Crystal, Space group, System, Functional, Remark, Result, expt.
BaPd2SnSb, "P21/m, no. 11", "(010)-oriented surface, film 7.0 angstroms in thickness", PBEsol, -, average DOS within approximately ±0.2 eV of the Fermi level 0.643 states/eV per atom, -
2H-tantalum(IV) sulfide, -, -, rev-vdW-DF2, -, calculated band-gap energy 0.0 eV, -
RhTeCl, -, "Cl_{Te}× in a sheet, periodic cell with 36 atoms", PBEsol, doubtful, net spin magnetisation per cell 0.432 μB; highest spin magnetic moment among all atomic sites 0.062 μB, -
scheelite-type calcium molybdate, -, "Lu_{Ca}, Lu doping level: 12.5%", LC-ωPBE, "doubtful: the run may have ended in a false, metastable or unconverged electronic or spin state", calculated largest spacing between adjacent energy levels near the Fermi level 5.729 eV; calculated energy separation between the highest filled and lowest empty states 0.000 eV; highest spin magnetic moment among all atomic sites 0.270 μB, "undoped CaMoO4 (tetragonal scheelite, I41/a): band gap 4.5 eV (single crystal, optical absorption)"
NaInP, "P-1, no. 2", -, r2SCANh, -, calculated band-gap energy 1.2 eV, -
RhNiP, "P31m, no. 157", "Se_{P} (3-fold site), 1/9 substitution", r2SCAN, -, a 5.981 Å; c 3.501 Å; average nearest-neighbor distance at the 3-coordinate dopant site 2.279 Å; atomic volume change ΔΩ/Ω_0 1.893 %, -
TaMnIr2, "P4/mmm, no. 123", "Pt_{Ir}, 1/16 substitution", PBEsol, doubtful: it relaxed to a cell whose proportions differ from the given one's by over 8%, average DOS within approximately ±0.4 eV of the Fermi level 0.727 states/eV per atom; spin polarization P close to the Fermi level -28.22 %; net spin magnetisation per cell 13.95 μB; highest spin magnetic moment among all atomic sites 2.147 μB, -
Ag3Al5, "P2/m, no. 10", "Ag_{Al}× (next to 3 Ag and 9 Al), 32-atom cell, Ag-rich growth conditions", r2SCAN+SOC, doubtful: it includes the strain energy of another functional's geometry, energy of formation 0.1 eV, -
LaTiO3, R-3c, -, PBEsol, -, a 5.569 Å; c 13.37 Å, -
Sn5S6, "C2/m, no. 12", "(010)-oriented surface, film 11.2 angstroms in thickness", BEEF-vdW, -, electron affinity 4.5 eV, -
Hf3Ta2NbC6, "P-1, no. 2", "Nb_{Hf}× (site 1 of 2), periodic cell with 24 atoms", MS-B86bl, -, average DOS within approximately ±0.4 eV of the Fermi level 0.281 states/eV per atom, -
Zr3GeO8, "Fmm2, no. 42", "Br_{O} (4-fold site), 1/16 substitution", optB88-vdW, -, net spin magnetisation per cell 1 μB; highest spin magnetic moment among all atomic sites 0.310 μB, -
VWRh6, P-6m2, "Nb substituting for V, 1 in 6", HSE06, -, average DOS within approximately ±0.4 eV of the Fermi level 0.515 states/eV per atom, -
La2Pt3AgSi4, "P-4m2, no. 115", -, PBEsol, -, average DOS within approximately ±0.4 eV of the Fermi level 0.431 states/eV per atom, -
BeCd2HgTe4, "I-42m, no. 121", -, PBEsol+D3(BJ), doubtful: it includes the strain energy of another functional's geometry, "E_mix (ref. BeCd3Te4 and BeHg3Te4, both I-42m) 0.110 meV/atom", -
RhNiCu4, "P4/mmm, no. 123", "(110)-oriented surface, film 3.6 angstroms in thickness", PBEsol, -, spin polarization P close to the Fermi level -45.32 %; highest spin magnetic moment among all atomic sites 0.520 μB, -
MgLaIrGe2, "I-4m2, no. 119", -, PBEsol, -, ΔE_f -0.7 eV atom⁻¹, -
Sc2WBiO8, "Cmmm, no. 65", "N_{O} (next to 2 Sc and 1 W), 1/16 substitution", mBEEF, -, average DOS within approximately ±0.4 eV of the Fermi level 0.103 states/eV per atom, -
ScFeCo2Sb2, "Pmn21, no. 31", "Cu_{Co} (next to 1 Fe, 4 Sb and 3 Sc), 1/8 substitution", r2SCAN, -, a 4.208 Å; lattice parameter b 8.347 Å; c 5.958 Å; average nearest-neighbor distance at the 8-coordinate dopant site 2.638 Å; atomic volume change ΔΩ/Ω_0 1.040 %, -
Pt2AuAg8, "C2/m, no. 12", "(100)-oriented surface, film 21.0 angstroms in thickness", WC, -, work function φ 4.9 eV, -
Mo2S2SeTe, "C2/m, no. 12", "free-standing 2D crystal, thickness 1 layer", r2SCAN+rVV10, doubtful, ionization potential 5.3 eV, -
platinum, "Fm-3m, no. 225", "(311)-oriented surface, film 7.1 angstroms in thickness", PBEsol, -, surface energy per unit area 2.2 J m-2, Pt (Fm-3m): mean surface energy 2.28 J/m² (solid at melting point)
In3Ga3N4As2, "Cm, no. 8", "In_{Ga}× (next to 4 N), 36-atom simulation cell, with respect to the elemental phases", r2SCAN, -, energy of formation -0.3 eV, -
MnNi2Al4, "R-3m, no. 166", "V_{Ni}×, 28-atom simulation cell, with respect to the elemental phases", HSE06, doubtful: it includes the strain energy of another functional's geometry, energy of formation 2.7 eV, -
TiCo, "Pnma, no. 62", "(100)-oriented surface, film 7.8 angstroms in thickness", HSE06, -, work function φ 3.4 eV, -
Hf2Zr2VSe10, C2/m, "sheet, 1 layer", optB88-vdW, doubtful: it includes the strain energy of another functional's geometry, ΔE_f -1.2 eV atom⁻¹, -
magnesium boron nitride, "P4/mmm, no. 123", "V_{B}×, periodic cell with 56 atoms", PBEsol0, -, calculated energy separation between the highest filled and lowest empty states 0.000 eV; net spin magnetisation per cell 3 μB; highest spin magnetic moment among all atomic sites 0.432 μB, -
MgHg3Se4, P-43m, -, r2SCAN, -, a 6.128 Å, -
SrBi2S4, "R-3m, no. 166", "Pb_{Bi}, 1/8 substitution", rVV10, "doubtful: the moment doesn't fit the electron count, so bands are partly filled on this k-mesh", net spin magnetisation per cell 0.778 μB; highest spin magnetic moment among all atomic sites 0.136 μB, -
Ta4Nb4CN3, P3m1, "neutral C-on-N antisite (site 3 of 3), 48-atom cell", HSE12s, -, average DOS within approximately ±0.4 eV of the Fermi level 0.350 states/eV per atom, -
Pb2CdSTe2, "P-3m1, no. 164", "(11-20)-oriented surface, film 13.0 angstroms in thickness", r2SCAN, "doubtful: the cells may differ in a second way, such as a distortion that only some of them made, so their differences needn't come from the stated change", electron affinity 3.9 eV, -
HfZrBiSb, "P-3m1, no. 164", "Ge_{Sb} (next to 6 Zr), 1/8 substitution", HSE06, -, average DOS within approximately ±0.4 eV of the Fermi level 0.309 states/eV per atom, -